| formula | space group | case | theory | result | experiment |
|---|---|---|---|---|---|
| β-tin | I4₁/amd | - | HSE | softest optical mode frequency at q = 0 (negative if unstable) 47.12 cm⁻¹ | - |
| half-Heusler HfPtGe | - | - | DFT-LDA | average volume per atom 18.5 Å³ per atom | - |
| Ta₂MoN₃ (tantalum molybdenum nitride) | R32 | - | GGA-PBEsol | density of states within about 0.4 eV of the Fermi energy 0.362 states/eV per atom; VRH shear modulus G 217.3 GPa; Young's modulus (Voigt–Reuss–Hill average) 544.3 GPa; highest Γ-point phonon frequency of the simulation cell 576.2 cm⁻¹; enthalpy of mixing ΔH_mix from the P-6m2 end members MoN and TaN -2.409 meV atom⁻¹; Poisson's ratio (Hill) 0.252 | - |
| Hf₂CN₄ | P-3m1 | +2% uniaxial strain along [0001] | HSE | calculated band-gap energy 3.49 eV | - |
| ordered SiTe₀.₅S₁.₅ | C2 | - | PET-MAD-S 1.6 (machine-learned potential) | isotropic aggregate V_S 2.455 km/s; elastic-constant Debye temperature T_D 274.9 K | - |
| Ca-Sn-Al compound Ca₂Sn₃Al | P1 | - | PET-OMat-S (machine-learned potential) | average volume per atom 27.2 Å³ per atom | - |
| ordered Mg₀.₅Zn₀.₅O | R3m | +2.4% biaxial strain in the (10-10) plane | HSE | calculated band-gap energy 3.08 eV | Mg0.5Zn0.5O (alloy, P63mc): band gap = 4.5 eV (film) |
| Mo-Ru-Ni compound MoRu₂Ni | P4/mmm | - | PBEsol+DMFT | max. long-lived d moment (PM state) 0.102 μB; largest instantaneous d-shell moment m_inst 1.762 μB; mass enhancement factor 1.232 | - |